K3SbO3 (space group #198) by r2SCAN+rVV10 -> volume 20.2 Å³ per atom [experiment: volume = 20.81 Å³/atom (293 K, diffraction)]
CuMg14BS16 (space group #8) by r2SCANh -> volume 21.4 Å³ per atom
NH4In4I5 (space group #81) by r2SCAN+rVV10 -> volume 26.4 Å³ per atom
LiFe2Ir4Ga (space group #123) by r2SCAN -> volume 13.2 Å³ per atom
Nb3Pd2Se2S4 (space group R3m) by r2SCAN -> volume 18.1 Å³ per atom
CaNiPt4 (space group #65) by r2SCAN -> volume 17.1 Å³ per atom
IrRe7Te8Se8Cl32 (space group #1) by HSE06+D3 -> volume 26.6 Å³ per atom
Sc23GeSe24S24 (space group #1) by r2SCAN -> volume 21.5 Å³ per atom
Ca2HgSn (space group #225) by r2SCAN+rVV10 -> volume 27.3 Å³ per atom
baddeleyite-type hafnium oxide by r2SCAN -> volume 11.5 Å³ per atom [experiment: volume = 11.53 Å³/atom (diffraction)]
Ta3Si (space group I-4) by r2SCAN -> volume 16.8 Å³ per atom
Sc16Sb15Te (space group #229) by r2SCAN+rVV10 -> volume 25.2 Å³ per atom
Sc2Mg2Ag (space group #139) by r2SCAN+rVV10 -> volume 21.8 Å³ per atom
AgBe4Au7O16 (space group C2/m) by r2SCAN+rVV10 -> volume 12.0 Å³ per atom
Ta2Mo2GaB4 (space group #71) by r2SCAN -> volume 11.2 Å³ per atom
Ca2As2O7 (space group C2) by r2SCAN -> volume 14.4 Å³ per atom
FeGaSi (space group #47) by r2SCAN+rVV10 -> volume 14.0 Å³ per atom
Zr2In2C (space group #164) by r2SCAN -> volume 19.3 Å³ per atom
TiNbN2 (space group #129) by r2SCAN -> volume 10.2 Å³ per atom
Rb2Na4Ba6Sr3Te12 (space group #146) by vdW-DF-cx -> volume 37.8 Å³ per atom
Hf2Ta4C5 (space group #12) by r2SCAN -> volume 12.5 Å³ per atom
manganese pyroarsenate (space group #5) by r2SCAN -> volume 12.6 Å³ per atom [experiment: Mn2As2O7 (C2/m): volume = 12.57 Å³/atom (295 K, diffraction)]
Sc3Co (space group #62) by r2SCAN -> volume 20.2 Å³ per atom
Hg2Te2O7 (space group #15) by r2SCAN -> volume 13.7 Å³ per atom [experiment: volume = 13.35 Å³/atom (diffraction)]